First-principles data

With HSE06+D3, we obtain for Tl2SeO4 (Pnma) (remark: D3 may have made this false) a calculated smallest valence-to-conduction band separation at the same k-point of 4.94 eV.
With OFR2, we obtain for hexagonal lead tantalum selenide PbTaSe2 (P-6m2) a magnetic moment of 0.00 μB/atom.
With r²SCAN+D4, we obtain for monoclinic GeP (C2/m) a lattice parameter a of 15.676 Å, a unit-cell edge length b of 3.629 Å, a lattice parameter c of 9.355 Å and an interaxial angle β of 103.75 deg. Measurements on GeP (C2/m) find a = 15.14, b = 3.638, c = 9.19 Å (on the paper's own axes).
With LAK, we obtain for monoclinic Cu2GeS3 a formation energy of -0.45 eV atom⁻¹. In the lab, Cu2GeS3 (Cc) shows a formation enthalpy of -213.7 kJ/mol (298 K, EMF).
Calculations on Pb (Fm-3m) with PBEsol yield a sound velocity, longitudinal of 2.37 km s⁻¹, a shear-wave speed of 1.05 km s⁻¹ and a Debye characteristic temperature of 111 K. As measured, it has a longitudinal speed of sound of 2160 m/s (298 K, annealed), a transverse speed of sound of 690 m/s (298 K, rolled) and a Debye temperature of 105 K (compiled low-temperature limit).
With G0W0 from r²SCAN, plus r²SCAN's shift by spin-orbit coupling, we obtain for defect chalcopyrite HgGa2Se4 (based on the r²SCAN-rVV10 crystal structure) a calculated smallest valence-to-conduction band separation at the same k-point of 2.00 eV. Measurements on HgGa2Se4 (I-4) find a smallest direct gap of 1.95 eV (thiogallate, 300 K, optical).
With LAK, we obtain for chalcopyrite AgFeSe2 (I-42d) a lattice parameter a of 6.071 Å and a lattice parameter c of 11.193 Å.
Calculations on orthorhombic barium titanium oxide BaTi4O9 (Pmmn) with r2SCAN yield an ε(0) of 46.6. Experiment gives it a static permittivity of 37 (at 10 GHz).
Calculations on MnSiO3 clinopyroxene with BEEF-vdW yield a Mn spin moment of 4.14 μ_B.
Calculations on ReCl3 (R-3m) (on the r2SCAN+rVV10 structure) with diffusion Monte Carlo yield an energy required to separate the solid into free neutral atoms of 3.42 eV atom⁻¹. As measured, it has a cohesive energy of 3.65 eV per atom (heats of formation).
Calculations on tetragonal Na2ZnGe2Se6 (I4/mcm) with HSE06 yield a formation energy of -0.72 eV atom⁻¹.
Calculations on orthorhombic barium lanthanum indium selenide BaLa2In2Se7 (Pbam) (based on the r²SCAN-rVV10 crystal structure) with G0W0 from r²SCAN yield a calculated VBM–CBM gap of 1.93 eV.
Calculations on orthorhombic Mg2GeSe4 (Pnma) with optB86b-vdW yield a calculated VBM–CBM gap of 1.32 eV. Measurements on it find a band gap of 2.02 eV (orthorhombic, single crystal).
With PBE0, we obtain for trigonal cobalt niobium oxide Co4Nb2O9 (P-3c1) a lattice parameter a of 5.169 Å and a lattice parameter c of 14.091 Å. Experiment gives it a = 5.168, c = 14.127 Å (corundum-type trigonal, 300 K, X-ray powder diffraction).
With LAK, we obtain for cubic TiFe intermetallic (Pm-3m) a lattice parameter a of 3.094 Å. In the lab, TiFe (Pm-3m) shows a = 2.978 Å (295 K, powder X-ray diffraction).
Calculations on crocoite (PbCrO4) with BLYP yield an elastic stiffness constant C33 of 51.7 GPa, an elastic stiffness constant C44 of 19.1 GPa and an elastic stiffness constant C66 of 15.0 GPa.
Calculations on α-Al2O3 (R-3c) with PBEsol, Reuss's bound at 300 K, on the crystal relaxed again in that yield a K0 of 232 GPa. In experiments on it, the bulk modulus is 253 GPa (corundum, isothermal, ruby, powder XRD).
Calculations on LuPd3 (Pm-3m) with r²SCAN+rVV10 yield an energy required to separate the solid into free neutral atoms of 5.41 eV atom⁻¹.
With r²SCAN+D3, we obtain for Heusler Ni2NbGa (Fm-3m) a volume per atom of 12.9 Å³ per atom.
Calculations on rock salt VO (Fm-3m) with LAK yield a V spin moment of 2.15 μ_B.
Calculations on orthorhombic chromium carbide Cr3C2 (Pnma) with optB86b-vdW yield a Cr spin moment of 0.00 μ_B and a C spin moment of 0.00 μ_B.
With B3LYP, we obtain for rock salt InTe a lattice parameter a of 6.390 Å. Experimentally, InTe (Fm-3m) has a = 6.18 Å (cubic rocksalt, 300 K, powder X-ray diffraction).
With G0W0 from r²SCAN, plus r²SCAN's shift by spin-orbit coupling, we obtain for orthorhombic Pb3(B3O7)(NO3) (Pnma) (r²SCAN-relaxed geometry) a calculated smallest valence-to-conduction band separation at the same k-point of 5.71 eV.
With SCAN, we obtain for paraelectric SbSI a K0 of 18 GPa.